Simulation summary

We ran PBEsol+D3 on A7 Sb (under 2 GPa) and found that its cell volume per atom is 28.0 Å³/atom. As measured, Sb (R-3m) at ambient pressure has a volume of 30.21 Å³/atom (299 K, diffraction). When zinc-blende CdTe (F-43m) (+2.25% biaxial strain in the (111) plane) is calculated with DFT-HSE06, the calculated E_g^dir is 1.202 eV. Experimentally, unstrained CdTe (F-43m) has a band gap of 1.56 eV (0 K). We ran DFT (LDA) on tetragonal InBN₂ (#115) (remark: doubtful) and found that its average electronic part of the relative permittivity is 7.953 and its direction-averaged n(0) is 2.820. When Au (Fm-3m) is calculated with DFT-r2SCAN, the electron-phonon coupling strength λ is 0.208 and the mean free path of electrons at 300 K is 30.54 nm. Experimentally, it has an electron–phonon coupling constant of 0.13 (femtosecond pump-probe reflectivity). When tetragonal InAlCdSe₄ (#82) is calculated with DFT-PBEsol, the aggregate shear-wave velocity V_S is 1.895 km/s and the elastic-constant Debye temperature T_D is 210.5 K. When tetragonal Nb₂TaTiN₄ (#99) is calculated with DFT-PBE, the D(E) averaged from about 0.2 eV below to about 0.2 eV above E_F is 0.449 states/eV per atom. We ran GW (G0W0 from PBE) on antifluorite Na₂Te and found that its calculated E_gap is 3.51 eV. When tetragonal Al₆WTi (#123) is calculated with DFT-r2SCAN, the bulk elastic modulus is 136 GPa.